CoTi6N4 (Cmcm) / HSE / sizes of the largest moments within atomic spheres (Co): 1.50 μB / sizes of the largest moments within atomic spheres (Ti): 0.18 μB
Zn2FeV3O8 (#166) / HSE / sizes of the largest moments within atomic spheres (Fe): 4.03 μB / sizes of the largest moments within atomic spheres (V): 1.54 μB
orthorhombic AgF2 / HSE / sizes of the largest moments within atomic spheres (Ag): 0.60 μB; vs observed: ordered moment 0.7 μB (for Ag)
CuTiF6 (#2) / HSE / sizes of the largest moments within atomic spheres (Cu): 0.85 μB
RaFeBr4 (#98) / HSE / sizes of the largest moments within atomic spheres (Fe): 3.55 μB
Sr3Co2AmO8 (#1) / HSE (remark: In HSE06's run a moment on Co fell from 1.51 to 0.12 μB. In many like cases that we examined, a state that kept its moment lay lower in HSE06, so this gap may be a higher state's, and far off) / sizes of the largest moments within atomic spheres (Am): 4.63 μB / sizes of the largest moments within atomic spheres (Co): 3.00 μB / sizes of the largest moments within atomic spheres (O): 0.16 μB
NbVO4 (#14) / HSE / sizes of the largest moments within atomic spheres (V): 1.48 μB
CeFe2F8 (#8) / HSE / sizes of the largest moments within atomic spheres (Fe): 4.10 μB / sizes of the largest moments within atomic spheres (Ce): 0.92 μB
Cu2GaRuO4 (#164) / HSE / sizes of the largest moments within atomic spheres (Ru): 0.68 μB
Co3Pa(BO3)4 (#5) / HSE / sizes of the largest moments within atomic spheres (Co): 3.11 μB / sizes of the largest moments within atomic spheres (O): 0.10 μB
InTi4Te8 (R3m) / HSE / sizes of the largest moments within atomic spheres (Ti): 0.87 μB
EuMn2O3 (P-3m1) / HSE / sizes of the largest moments within atomic spheres (Eu): 6.69 μB / sizes of the largest moments within atomic spheres (Mn): 4.30 μB / sizes of the largest moments within atomic spheres (O): 0.13 μB
Li2YbTaF8 (#82) / HSE / sizes of the largest moments within atomic spheres (Ta): 0.50 μB
SrFe2(PO4)2 (#14) / HSE / sizes of the largest moments within atomic spheres (Fe): 3.44 μB
NaLi2TiF8 (#10) / HSE / sizes of the largest moments within atomic spheres (F): 0.48 μB
BaCo4InO7 (#1) / HSE / sizes of the largest moments within atomic spheres (Co): 2.85 μB / sizes of the largest moments within atomic spheres (O): 0.22 μB
Pa(SO4)3 (#176) / HSE / sizes of the largest moments within atomic spheres (O): 0.12 μB
K2Be3Mn2F12 (P213) / HSE / sizes of the largest moments within atomic spheres (Mn): 4.29 μB
CaCo4(TeO3)4Cl2 (#15) / HSE / sizes of the largest moments within atomic spheres (Co): 2.60 μB
Ba4Fe2WMoO12 (C2) / HSE / sizes of the largest moments within atomic spheres (Fe): 3.49 μB
KIr(PO4)2 (C2/m) / HSE / sizes of the largest moments within atomic spheres (Ir): 0.84 μB
BiCuNiO4 (Imma) / HSE / sizes of the largest moments within atomic spheres (Ni): 1.71 μB / sizes of the largest moments within atomic spheres (Cu): 0.22 μB / sizes of the largest moments within atomic spheres (O): 0.13 μB
double perovskite La2NiIrO6 / HSE / sizes of the largest moments within atomic spheres (Ni): 1.69 μB / sizes of the largest moments within atomic spheres (Ir): 0.46 μB
TlAg3Cl2F6 (#12) / HSE / sizes of the largest moments within atomic spheres (Ag): 0.43 μB / sizes of the largest moments within atomic spheres (Cl): 0.23 μB